PW91 gives the (10-10) face of silver rhodium oxide AgRhO2 in P6_3/mmc (film 5.3 angstroms in thickness) (remark: doubtful: it includes the strain energy of another functional's geometry) a surface energy of 1.02 J/m². HSE06@PBE predicts that a neutral O vacancy defect (site 2 of 2) in ordered Ga0.5Al1.5O3 in R3 (supercell of 40 atoms) has a calculated widest gap near the Fermi level of 4.044 eV and a calculated gap between filled and empty levels of 4.044 eV. As measured, Ga0.5Al1.5O3 (alloy, R-3c) has a band gap of 7.88 eV (film, XPS energy-loss onset). PBE gives the (100) face of epsilon-Au3In (film 9.4 angstroms in thickness) (remark: doubtful: it includes the strain energy of another functional's geometry) a surface energy of 0.51 J/m². r2SCAN predicts that I substituting for Te (site 1 of 2) in Y4SeSTe4 in Imm2 (1 in 12) has a substitution energy of 0.31 eV. PBEsol predicts that fcc platinum has a density of states within about 0.4 eV of the Fermi level of 1.501 states/eV per atom. PBEsol gives a neutral Th vacancy defect in ThFe2CSi in Cmcm (30-atom cell, μi = μi(pure element)) a defect formation energy of 5.44 eV. optB86b-vdW gives fergusonite yttrium niobate in C2/c a calculated widest gap near the Fermi level of 3.671 eV and a calculated gap between filled and empty levels of 3.671 eV. Experimentally, it has a band gap of 4.55 eV (monoclinic fergusonite, powder, UV-vis diffuse reflectance). PBE gives the (010) face of Zr-Sn compound ZrSn2 in Fddd (film 7.3 angstroms in thickness) a density of states within about 0.2 eV of the Fermi level of 0.529 states/eV per atom. HSE06 predicts that F substituting for O (next to 1 W) in WO3 in P-421m (1 in 24) (remark: doubtful) has a net spin moment of the cell of 0.500 μB and a largest spin moment on one atom of 0.073 μB. PBEsol+D3 gives In-site Sn (site 2 of 5) in ordered InP0.2As0.8 in Cm (on 1 of 15 sublattice sites) (remark: doubtful: it includes the strain energy of another functional's geometry) a substitution energy of 0.62 eV. PBE+D3(BJ) predicts that neutral Sn on the Zr site in zirconium tin selenide ZrSnSe4 in P-3m1 (24-atom cell, μi = μi(pure element)) has a defect formation energy of 3.40 eV. PBEsol gives CaAgAs in P-62m a volume of 20.6 Å³ per atom. Measurements on it find a volume of 21.32 Å³/atom (diffraction).